We ran HSEsol on Al1 Ga2 Sb3 in P3m1, trigonal and found that its calculated band gap is 0.84 eV.
We ran GGA-PBE on Cu2 S4 Sn1 Zn1 in I-42m, tetragonal (+1.6% biaxial strain in the (100) plane) (remark: doubtful) and found that its ⟨σ_∥⟩ (tension positive) is 1.144 GPa.
We ran GGA-PBEsol on Ge1 Ni1 Pt1 Si1 in Pmc21, orthorhombic (+1% biaxial strain in the (001) plane) and found that its unit cell dimension a is 3.551 angstrom, its length of lattice vector b is 5.953 angstrom, its length of lattice vector c is 5.361 angstrom, its mass density is 10.39 g cm⁻³, its average nearest-neighbor distance ⟨d_NN⟩ is 2.349 angstrom and its minimum distance from Si to its nearest neighbors is 2.339 angstrom.
As measured, unstrained Cr1 H1 O2 (Pmn21) has a volume of 7.82 Å³/atom (diffraction). When Cr1 H1 O2 in Pm, monoclinic (+1.2% uniaxial strain along [001]) is calculated with SevenNet-l3i5 (machine-learned potential), the mean atomic volume is 9.1 Å^3/atom.
We ran HSEsol on Ge1 Hf1 O4 in P-421m, tetragonal and found that its calculated lowest direct bandgap is 4.193 eV.
When P1 Se3 Y4 in Pm-3m, cubic (on the lattice of Y4PS3) is calculated with GGA-PBE, the average nearest-neighbor distance ⟨d_NN⟩ is 2.781 angstrom and the ⟨d_NN⟩ (Se site, 6-fold coordination) is 2.781 angstrom.
When ordered VSnS3.5Se0.5 in P3m1, trigonal (-1% uniaxial strain along [11-20]) is calculated with PBE+D3(BJ), the unit cell dimension a is 3.494 angstrom, the length of lattice vector c is 22.68 angstrom, the mass density is 4.479 g cm⁻³, the average nearest-neighbor distance ⟨d_NN⟩ is 2.473 angstrom, the minimum distance from Sn to its nearest neighbors is 2.531 angstrom and the distance from Sn to its farthest first-shell neighbor is 2.541 angstrom.
In experiments on RuTi (Pm-3m), the volume is 14.47 Å³/atom (diffraction). We ran GGA-PBEsol on CsCl-type RuTi and found that its mean atomic volume is 14.1 Å^3/atom.
When Cd5 Pb1 S6 in Cm, monoclinic (on the lattice of Cd5HgS6) is calculated with PBE0@PBE, the calculated lowest direct bandgap is 3.191 eV.
When In1 Ni2 Sb1 in P21, monoclinic is calculated with WC (remark: doubtful: it includes the strain energy of another functional's geometry), the E_f is -0.05 eV per atom.
In the lab, unstrained MgSe (halite type, Fm-3m) shows a refractive index of 2.48 (at 589 nm). In the lab, unstrained MgSe (rock-salt, Fm-3m) shows an electronic permittivity of 5.95. When rock-salt MgSe (+1.5% uniaxial strain along [110], other dimensions held) is calculated with GGA-PBE, the lowest Γ-point phonon frequency excluding acoustic modes (imaginary reported as negative) is 158.1 cm-1, the mean high-frequency relative permittivity is 6.639 and the direction-averaged n(0) is 2.577.
We ran GGA-PBE on Ag3 In3 Sn2 in Pmm2, orthorhombic (at 2 GPa) and found that its near-Fermi-level density of states (DOS, window half-width ≈ 0.2 eV) is 0.363 states/eV per atom.
When ordered Hf0.75Zr0.25O2 in P-42m, tetragonal (+1% uniaxial strain along [001]) is calculated with HSE06@PBE, the calculated band gap is 6.42 eV.
We ran rVV10 on Ge4SSe2Te in Pm (+0.75% biaxial strain in the (001) plane) and found that its lowest Γ-point phonon frequency excluding acoustic modes (imaginary reported as negative) is 22.87 cm-1.
We ran PBE+U on As1 F1 O4 V1 in C2/c, monoclinic and found that its maximum local spin moment is 1.030 μ_B.
We ran GGA-PBEsol on Cd3 In2 O8 Sn1 in Cm, monoclinic (+1.6% biaxial strain in the (010) plane) (remark: doubtful: the gap is so narrow that the bands may be crossed or inverted) and found that its calculated lowest direct bandgap is 0.219 eV.